Computed values

r²SCAN gives ZrMn2Al5 in No. 139 a CIELAB lightness L* of 78, a redness (a*) of 1, a CIELAB yellow-blue coordinate b* of 1 and a C* value in CIELAB color space of 1. r²SCAN gives Ca2MgPd5Ga2 in P4/mbm a CIELAB lightness L* of 82, a redness (a*) of -1, a CIELAB yellow-blue coordinate b* of 5 and a C* value in CIELAB color space of 5. r2SCAN+U gives CaFe3O(PO4)3 in No. 11 a shear modulus G of 48.9 GPa, a Young's modulus E of 127 GPa, a Poisson ratio (ν) of 0.29, a mass density of 3.52 g/cm³, a hydrostatic bulk modulus of 98.8 GPa and a universal anisotropy of 0.68. r²SCAN gives SrPd2Cu3 in P6/mmm a mean Bader atomic volume of strontium of 17.4 Å^3, a mean Bader atomic volume of palladium of 18.7 Å^3 and a mean Bader atomic volume of copper of 15.2 Å^3. HSE06 gives NaBi3O4Cl2 in No. 38 a computed energy band gap of 3.53 eV. In the lab, NaBi3O4Cl2 (alloy, I4/mmm) shows a band gap of 3.04 eV (UV-vis diffuse reflectance). r²SCAN predicts that Y3Ti3Rh9Si2 in P-62m has an electric field gradient (EFG) Vzz at silicon nuclei of -0.94 ×10²¹ V/m² and a Si quadrupolar asymmetry parameter ηQ of 0.00. r²SCAN predicts that ScMg5Pd2 in No. 71 has a mean net atomic charge of Sc from Bader analysis of 1.52 e and a mean net atomic charge of Pd from Bader analysis of -3.25 e. HSE06 gives CuTa4S8 in No. 2 a computed energy band gap of 0.00 eV. r²SCAN predicts that La3CuSnS7 in No. 173 has an electron DOS effective mass of 2.2 m0, an effective conduction band density of states (300 K) of 8.1e+19 cm⁻³, an energy separation between the two lowest conduction bands of 0.17 eV, a valence-band hole effective mass of 2.0 m0, a hole density-of-states effective mass of 3.1 m0 and an effective valence band density of states (300 K) of 1.4e+20 cm⁻³. r²SCAN gives Hf2NbZn in P4/mmm a CIELAB lightness L* of 74, a redness (a*) of 4, a CIELAB yellow-blue coordinate b* of -2 and a C* value in CIELAB color space of 5. r²SCAN gives NbNi15Ge4 in P4/mmm an absorptive part of the interband relative permittivity at 3 eV of 14 and an absorptive part of the interband relative permittivity at 5 eV of 8.5. r²SCAN predicts that La3Pt4Si2 in No. 12 has a volume-specific absorption cross-section σ_abs/V of a small sphere in H₂O (400–700 nm) of 20 μm²/μm³ and a volume-specific absorption cross-section σ_abs/V of a small sphere in H₂O (700–1350 nm) of 5.5 μm²/μm³.